Computed values

Mo3ReS6Se2 (P-6m2), uniaxially strained by +0.5% along [1-100]
functional: PBE+D3(BJ)
density of states within about 0.4 eV of the Fermi level: 0.243 states/eV per atom
spin polarisation near the Fermi level: 17.88 %
largest spin moment on one atom: 0.304 μB
energy relative to the unstrained cell: 0.194 meV/atom
uniaxial stress, positive in tension: 0.723 GPa

thorium dodecaboride (Fm-3m), +1.2% (111) biaxial strain
functional: DFT-r2SCAN
lattice constant a: 7.652 Å
density: 5.363 g/cm³
mean distance to the nearest neighbour: 1.844 Å
shortest distance from B to its first shell of neighbours: 1.750 Å
longest distance from B to its first shell of neighbours: 1.832 Å
strain normal to the (111) plane: -0.277 %
experiment: ThB12 (UB12 type, Fm-3m): a = 7.612 Å (powder, prepared at 65 kbar, X-ray diffraction)

MgPbGe2N4 (Cm)
functional: DFT-PBEsol
volume: 14 Å³ per atom

indium niobate (I-4m2), cell parameters taken from ScNbO4
functional: DFT-PBEsol
mean distance to the nearest neighbour: 1.978 Å
mean distance from the In site to its 6 nearest neighbours: 2.121 Å

lithium carbide LiC (Immm), +1% (010) biaxial strain
functional: DFT-PBEsol
volume: 12 Å³ per atom
experiment: unstrained LiC (Immm): volume = 11.99 Å³/atom (diffraction)

hafnium titanium vanadium oxide HfTiV2O8 (Cmm2), -2% (010) biaxial strain
functional: DFT-r2SCAN
lattice constant a: 6.358 Å
lattice constant b: 6.576 Å
lattice constant c: 5.877 Å
density: 6.167 g/cm³
mean distance to the nearest neighbour: 1.897 Å
shortest distance from V to its first shell of neighbours: 1.848 Å

iron platinum germanide Fe9Pt2Ge (Cmmm), -1.5% [100] uniaxial strain, lateral dimensions fixed
functional: DFT-PBE
mean distance to the nearest neighbour: 2.554 Å
shortest distance from Pt to its first shell of neighbours: 2.569 Å
longest distance from Pt to its first shell of neighbours: 2.657 Å

Pd3NiGe2Si2 (Pm), +2% biaxial strain in the (001) plane
functional: DFT-PBE
volume: 16 Å³ per atom

BST50 (Amm2), (010) in-plane biaxial strain of +1%, no out-of-plane cell relaxation
functional: rigid-ion Morse (force field)
remark: doubtful
energy relative to the unstrained cell: 3.049 meV/atom
mean in-plane stress, positive in tension: 3.826 GPa

HfMn6Sn6 intermetallic (P6/mmm), uniaxially strained by -1.5% along [0001]
functional: DFT-PBEsol
density of states within about 0.4 eV of the Fermi level: 0.544 states/eV per atom
spin polarisation near the Fermi level: -2.38 %
largest spin moment on one atom: 2.222 μB
energy relative to the unstrained cell: 3.277 meV/atom
uniaxial stress, positive in tension: -4.083 GPa
experiment: unstrained HfMn6Sn6 (P6/mmm): ordered moment = 2.18 μB (powder, for Mn, 2 K, neutron diffraction)

PtCoB2 (Pmn21)
functional: DFT (LDA)
remark: doubtful: it includes the strain energy of another functional's geometry
formation energy: -0.3 eV per atom

Rb2Cs2PI (R-3m)
functional: DFT-PBE
lowest optical phonon at the zone centre (negative if imaginary): 29.88 cm⁻¹

ordered In0.5Ga0.5N (Cm), +3% [100] uniaxial strain, lateral dimensions fixed
functional: HSE06@PBE
theoretical smallest direct gap: 1.046 eV
experiment: In0.5Ga0.5N (alloy, wurtzite, P63mc): band gap = 1.75 eV (film, 295 K, optical absorption)

manganese(II) telluride (P6_3/mmc), uniaxially strained by -1% along [11-20]
functional: DFT (LDA)
remark: not the ground state
theoretical band gap: 0.0 eV
experiment: MnTe (P63/mmc): band gap = 1.3 eV (roughly, an indirect gap, at liquid-helium temperature, on a bulk sample)

ilmenite sodium antimonate (R-3), -1% (0001) biaxial strain
functional: DFT (LDA)
remark: doubtful
hole mass (harmonic mean over directions): 4.583 m_e

rhombohedral perovskite caesium germanium chloride
functional: DFT-PBE
lowest optical phonon at the zone centre (negative if imaginary): 24.92 cm⁻¹

ordered MgS0.5Se0.5 (R-3m), -2.4% (11-20) biaxial strain
functional: PBEsol+D3(BJ)
volume: 18 Å³ per atom

SnCu intermetallic (R-3m)
functional: DFT-r2SCAN
density of states within about 0.2 eV of the Fermi level: 0.327 states/eV per atom

tin cadmium zinc oxide SnCdZn4O6 (R3)
functional: DFT (LDA)
mean electron effective mass: 1.36 electron masses

yttrium copper telluride YCuTe2 (P3m1), +1.2% (10-10) biaxial strain
functional: PET-MAD-S 1.6+D3(BJ) (machine-learned potential)
volume: 28 Å³ per atom

SnWS2Te2 (P3m1)
functional: DFT (LDA)
density of states within about 0.2 eV of the Fermi level: 0.564 states/eV per atom

B1 rubidium chloride
functional: GW (G0W0 from PBE)
theoretical smallest direct gap: 7.785 eV
experiment: band gap = 8.2 eV (rocksalt, 80 K, direct, Γ15(3/2)-Γ1 interband threshold, optical absorption)

LiCu4PBi2 (P4/mmm)
functional: PET-MAD-S 1.6 (machine-learned potential)
volume: 21 Å³ per atom

RbGdPdO3 (C2/m)
functional: PBE+U
net magnetic moment: 1.2 μB per atom

ScGaAlInO6 (R3), uniaxially strained by -1.5% along [0001]
functional: DFT (LDA)
mean transverse strain: 0.379 %

W3Ti2 (C2/m)
functional: PET-MAD-S 1.6 (machine-learned potential)
volume: 16 Å³ per atom

Li2In2SeS3 (C2)
functional: PET-MAD-S 1.6 (machine-learned potential)
formation energy: -1.1 eV per atom

CdHgSSe (R3m), uniaxially strained by -1.5% along [0001]
functional: DFT-PBEsol
remark: without LO-TO splitting
highest zone-center phonon frequency: 262 cm⁻¹

In3PAsSb (Cm)
functional: DFT-PBE
volume: 31 Å³ per atom

LaIn2SiGe (I4mm)
functional: SevenNet-0 (machine-learned potential)
elastic constant C44: 1.65 GPa
Poisson's ratio (Hill average): 0.444

defect chalcopyrite mercury gallium selenide (I-4)
functional: PET-OMAD-S (machine-learned potential)
formation energy: -0.5 eV per atom

barium titanium tin oxide Ba2TiSnO6 (P4/mmm), uniaxially strained by +3% along [001]
functional: rigid-ion Morse (force field)
energy relative to the unstrained cell: 6.019 meV/atom
uniaxial stress, positive in tension: 4.648 GPa